{"formula": "ZrTiO4 (zirconium titanate)", "sg": "Cmmm", "case": "+1.5% shear strain between [100] and [001]", "xc": "rigid-ion Morse (force field)", "energy relative to the unstrained cell [meV/atom]": 1.662, "shear stress [GPa]": 3.065}
{"formula": "AlGaO3", "sg": "R3c", "xc": "PBE0@PBE", "calculated smallest direct gap [eV]": 6.113, "measured": "AlGaO3 (alloy, R-3c): band gap 6.45 eV (film, XPS energy-loss onset)"}
{"formula": "SrNiOTe", "sg": "Cmcm", "xc": "DFT-PBEsol", "energy of formation [eV per atom]": -1.15}
{"formula": "antifluorite disodium selenide", "xc": "PW91", "Poisson's ratio (Hill average)": 0.236, "longitudinal speed of sound in a polycrystal [km/s]": 4.160, "transverse speed of sound in a polycrystal [km/s]": 2.446, "elastic Debye temperature [K]": 269.0}
{"formula": "Ca6SnBiN2", "sg": "Fm-3m", "xc": "DFT-r2SCAN", "density of states within about 0.2 eV of the Fermi level [states/eV per atom]": 0.440}
{"formula": "CuSbTe2 (copper antimony ditelluride)", "sg": "R3m", "case": "at 4 GPa", "xc": "DFT (LDA)", "volume [Å³ per atom]": 23.4}
{"formula": "Hg6S2Se3Te", "sg": "P3m1", "case": "on the lattice of Cd6S2Se3Te", "xc": "PET-MAD-S 1.6 (machine-learned potential)", "shear modulus (Hill average) [GPa]": 12.22, "Young's modulus (Hill average) [GPa]": 34.08, "elastic constant C11 [GPa]": 71.27, "elastic constant C12 [GPa]": 47.76, "elastic constant C13 [GPa]": 40.86, "elastic constant C33 [GPa]": 84.94}
{"formula": "K2HgNiF6", "sg": "Fm-3m", "xc": "PBE+U", "largest spin moment on one atom [μB]": 1.820}
{"formula": "ZrWMo4N6", "sg": "P3m1", "case": "-3% uniaxial strain along [1-100]", "xc": "CHGNet 0.3.0 (machine-learned potential)", "energy relative to the unstrained cell [meV/atom]": 5.352, "uniaxial stress, positive in tension [GPa]": -5.861}
{"formula": "HgCuO", "sg": "Cmme", "xc": "DFT-PBEsol", "density of states within about 0.2 eV of the Fermi level [states/eV per atom]": 0.370}
{"formula": "WC-type NbN", "sg": "P-6m2", "case": "+1.5% biaxial strain in the (0001) plane", "xc": "DFT-PBEsol", "volume [Å³ per atom]": 10.9, "measured": "unstrained NbN (P-6m2): volume 10.44 Å³/atom (diffraction)"}
{"formula": "Li2TaNbO6", "sg": "R3", "case": "+2.4% biaxial strain in the (0001) plane", "xc": "PBE0@PBE", "calculated band gap [eV]": 6.69}
{"formula": "Ni3PtSi4", "sg": "Pm", "case": "+2.4% uniaxial strain along [001]", "xc": "PET-OMAD-S (machine-learned potential)", "volume [Å³ per atom]": 12.7}
{"formula": "HfZrSi2O8", "sg": "I-4m2", "case": "+2.25% shear strain between [110] and [001]", "xc": "DFT-PBE", "mean distance to the nearest neighbour [Å]": 1.728, "shortest distance from O to its first shell of neighbours [Å]": 1.644, "longest distance from O to its first shell of neighbours [Å]": 1.651}
{"formula": "NbPI", "sg": "P-6m2", "xc": "optB88-vdW", "density of states within about 0.4 eV of the Fermi level [states/eV per atom]": 0.587}
{"formula": "SbGa2P2As", "sg": "Imm2", "xc": "DFT-PBE", "volume [Å³ per atom]": 24.9}
{"formula": "As2S3 (arsenious sulfide)", "sg": "P-1", "case": "-1.5% uniaxial strain along [100]", "xc": "MACE-MPA-0+D3(BJ) (machine-learned potential)", "remark": "doubtful: a label or description may not fit the structure that was computed", "energy relative to the unstrained cell [meV/atom]": 0.556, "uniaxial stress, positive in tension [GPa]": -0.540}
{"formula": "Cd2InP", "sg": "Cmcm", "xc": "MACE-MPA-0 (machine-learned potential)", "volume [Å³ per atom]": 26.0}
{"formula": "LaScTa2O8", "sg": "I-4", "xc": "DFT-PBE", "energy of formation [eV per atom]": -3.14}
{"formula": "ZnTe (zinc telluride)", "sg": "P6_3mc", "case": "+1.5% uniaxial strain along [11-20]", "xc": "MACE-MPA-0 (machine-learned potential)", "energy relative to the unstrained cell [meV/atom]": 1.150, "uniaxial stress, positive in tension [GPa]": 0.820}
{"formula": "Na4PNF2", "sg": "P3m1", "case": "at 6 GPa", "xc": "DFT-PBE", "lattice constant a [Å]": 3.647, "lattice constant c [Å]": 10.03, "density [g/cm³]": 2.516, "mean distance to the nearest neighbour [Å]": 2.163, "shortest distance from Na to its first shell of neighbours [Å]": 2.105, "longest distance from Na to its first shell of neighbours [Å]": 2.441}
{"formula": "3R-WS2", "sg": "R3m", "case": "-1.5% biaxial strain in the (0001) plane", "xc": "PET-OMat-S+D3(BJ) (machine-learned potential)", "energy relative to the unstrained cell [meV/atom]": 7.253, "mean in-plane stress, positive in tension [GPa]": -4.434}
{"formula": "CrBr2 (chromous bromide)", "sg": "P-1", "xc": "PBE+D3(BJ)", "remark": "doubtful: the k-points may have missed a band edge, or a crossing of bands", "calculated band gap [eV]": 0.39}
{"formula": "ScAlO3 (scandium orthoaluminate)", "sg": "R3c", "case": "+3.6% uniaxial strain along [11-20], other dimensions held", "xc": "rigid-ion Morse (force field)", "energy relative to the unstrained cell [meV/atom]": 15.46, "uniaxial stress, positive in tension [GPa]": 13.22}